Simulation summary

Within rSCAN, AlScLa$_{2}$O$_{6}$ [P4/mmm, #123] is found to have a hole effective mass m$_{h}$* harmonically averaged over directions of 0.752 m_0.
Ca$_{2}$SrF$_{6}$ [I4/mmm, #139] was studied in r²SCAN+D3(BJ), where its elastic stiffness coefficient c$_{33}$ equals 161.7 GPa, its elastic stiffness coefficient c$_{44}$ equals 33.82 GPa, its Poisson's ratio (Hill) equals 0.295, its longitudinal wave speed c$_{L}$ in a polycrystal equals 6.182 km/s, its polycrystalline transverse sound velocity equals 3.332 km/s and its Debye temperature from elastic constants equals 457.6 K.
Experiment gives HgSe (F-43m) a volume of 28.15 Å³/atom (diffraction). cinnabar-type HgSe [P3$_{1}$21, #152] was studied in MACE-MPA-0 (machine-learned potential), where its mean atomic volume equals 29.2 A^3/atom.
As measured, WS2 (R3m) has a volume of 17.74 Å³/atom (diffraction). rhombohedral WS$_{2}$ was studied in PBEsol+D3(BJ), where its mean atomic volume equals 16.4 A^3/atom.
weberite-type AlCoAg$_{2}$F$_{7}$ was studied in PBE+U, where its largest atomic spin magnetic moment equals 2.800 μ_B.
Al$_{4}$TeSe$_{2}$S [P3m1, #156] was studied in PBE+D3(BJ), where its mean atomic volume equals 25.1 A^3/atom.
NaCsTe [P4/nmm, #129] (on the lattice of CsNaSe) was studied in GW (G0W0 from PBE), where its calculated smallest valence-to-conduction band gap at the same k-point equals 3.707 eV.
ZnSn$_{2}$CuO$_{4}$ [P4mm, #99] (at 2 GPa) was studied in PBE+D3(BJ), where its mean atomic volume equals 13.9 A^3/atom.
Within LAK, W$_{3}$HfC$_{2}$ [P6$_{3}$/mmc, #194] (-1% biaxial strain in the (0001) plane) is found to have an electronic density of states near the Fermi level (within about 0.4 eV) of 0.637 states/eV per atom.
Within PBE, a two-dimensional (2D) nanosheet of GeBiSbTe4 (remark: doubtful) is found to have an EA of 4.33 eV.
Within rev-vdW-DF2, MnBePCl [Cm, #8] is found to have a mean atomic volume of 19.3 A^3/atom.
CdZnTe2 [P3m1] (+1% biaxial strain in the (0001) plane) was studied in r²SCAN, where its mean atomic volume equals 32.3 A^3/atom.
RhCo6Ni5 [P3m1] (-0.8% uniaxial strain along [0001]) was studied in PBE, where its electronic density of states near the Fermi level (within about 0.4 eV) equals 1.165 states/eV per atom, its spin polarisation near the Fermi level equals -58.35 %, its largest atomic spin magnetic moment equals 1.758 μ_B, its E$_{strained}$ − E$_{unstrained}$ equals 0.699 meV atom⁻¹ and its σ (uniaxial, tension positive) equals -2.658 GPa.
Within MACE-MPA-0 (machine-learned potential), Pb$_{2}$In$_{3}$Se$_{2}$ [R$\bar{3}$m, #166] (remark: doubtful: it relaxed to a cell whose proportions differ from the given one's by over 8%) is found to have a mean atomic volume of 28.9 A^3/atom.
In experiments on unstrained CaF2 (fluorite, Fm-3m), the highest zone-centre phonon is 320 cm⁻¹ (Raman spectroscopy). Within r²SCAN, CaF2 [Fm-3m] (-1% biaxial strain in the (111) plane) (remark: without LO-TO splitting) is found to have a maximum zone-center phonon frequency (no LO-TO splitting) of 333 cm-1.
Within PBEsol, NbP [P63/mmc] (started as NiAs type) is found to have an E$_{f}$ of -1.06 eV atom⁻¹.
Experiment gives RbI (Fm-3m) a volume of 49.21 Å³/atom (diffraction). B2 RbI was studied in PET-MAD-S 1.6+D3(BJ) (machine-learned potential), where its mean atomic volume equals 41.9 A^3/atom.
Zr$_{2}$SrBaO$_{6}$ [Amm2, #38] was studied in HSE06@PBE, where its calculated smallest valence-to-conduction band gap at the same k-point equals 5.492 eV.
Within PBE, FeScGe [P$\bar{6}$2m, #189] (+1% biaxial strain in the (10-10) plane, other dimensions held) is found to have an average nearest-neighbor distance of 2.598 angstrom, a shortest Ge–neighbor distance in the first coordination shell of 2.478 angstrom and a longest Ge bond length in the first coordination shell of 2.795 angstrom.
Within LDA, LaScN2 [P4/mmm] (at the lattice parameters of LaLuN2) (remark: doubtful: differences from other cells or methods may come from unequal k-meshes, smearings or other settings) is found to have a lowest ω$_{opt}$(Γ) (< 0 if imaginary) of -476.9 cm-1.
SnSi$_{2}$C$_{3}$ [P3m1, #156] (-2% biaxial strain in the (0001) plane) was studied in GW (G0W0 from PBE), where its calculated energy gap equals 0.79 eV.
ZnNi2O4 [I41/a] was studied in LDA+U, where its magnetic moment equals 0.29 Bohr magnetons per atom.
Within LDA, Pb2TiSnO6 [Fm-3m] (-1% uniaxial strain along [110]) is found to have a calculated smallest valence-to-conduction band gap at the same k-point of 2.325 eV.
Within PET-OMAD-S (machine-learned potential), Ga$_{2}$Al$_{2}$N$_{3}$As [Cm, #8] is found to have a mean atomic volume of 13.4 A^3/atom.
As measured, unstrained SnCdF6 (R-3) has a = 5.37, c = 14.47 Å (diffraction). Within PBE, SnCdF$_{6}$ [R$\bar{3}$, #148] (+4.5% biaxial strain in the (0001) plane) (remark: doubtful) is found to have a unit-cell edge length a of 5.897 angstrom.
TiPt3SSe7 [Pm] (+2.4% uniaxial strain along [010]) was studied in r²SCAN+D3(BJ), where its unit-cell edge length a equals 6.209 angstrom, its unit cell dimension b equals 3.740 angstrom, its length of lattice vector c equals 11.09 angstrom, its calculated density equals 7.856 g/cm³, its average nearest-neighbor distance equals 2.469 angstrom and its shortest Ti–neighbor distance in the first coordination shell equals 2.320 angstrom.
Within revPBE, B2 WMo [Pm-3m] (at 6 GPa) (remark: doubtful: it includes the strain energy of another functional's geometry) is found to have an enthalpy difference with respect to the CuPt-type structure of -413.6 meV atom⁻¹.
Within PET-OMat-S+D3(BJ) (machine-learned potential), In$_{3}$P$_{2}$As [P3m1, #156] is found to have a mean atomic volume of 26.5 A^3/atom.
Al$_{2}$PBr [P4/mmm, #123] was studied in PBE, where its mean atomic volume equals 18.9 A^3/atom.
Within PBEsol, a two-dimensional structure of VTe$_{2}$ is found to have a magnetic moment of 0.32 Bohr magnetons per atom.
WPtS$_{2}$Te$_{2}$ [P3m1, #156] was studied in PBE, where its calculated energy gap equals 0.00 eV.
Within HSE06, LaYGeI2 [R3m] (+3% biaxial strain in the (0001) plane) is found to have a calculated energy gap of 0.88 eV.